lanthanum lithium indium oxide (LaLi2InO4) (P-3m1, #164)
functional: SevenNet-0 (machine-learned potential)
heat of formation: -2.13 eV/atom

fcc Pb
functional: WC
electronic density of states near the Fermi level (within about 0.4 eV): 0.484 states/eV per atom

AsB2N (P-4m2, #115), +0.8% axial strain in the [001] direction
functional: r2SCAN+rVV10
mean atomic volume: 9.6 A^3/atom

barium titanium oxide (BaTi2O5) (C2, #5)
functional: LDA
remark: doubtful: it includes the strain energy of another functional's geometry
heat of formation: -3.52 eV/atom

HgNa2SiTe4 (I-42m, #121)
functional: LDA
remark: doubtful: the gap is so narrow that the bands may be inverted
reciprocal of the direction-averaged inverse hole effective mass: 0.778 mₑ

calcium aluminum telluride (Ca3Al2Te6) (R3, #146), -2% isotropic strain within the (0001) plane
functional: DD-RSH-CAM
calculated lowest direct bandgap: 2.054 eV

gallium aluminum nitride (Ga2AlN3) (I-4m2, #119), +0.8% axial strain in the [110] direction
functional: HSE06
calculated band gap: 3.72 eV
experiment: Ga2AlN3 (alloy, P63mc): band gap = 4.09 eV (film, photoluminescence peak)

intermetallic Hf2ZrZn3Al6 (C2/m, #12)
functional: r²SCAN
mean bond length at the Hf site for 12-fold coordination: 2.853 Å
mean bond length at the Zr site for 12-fold coordination: 2.860 Å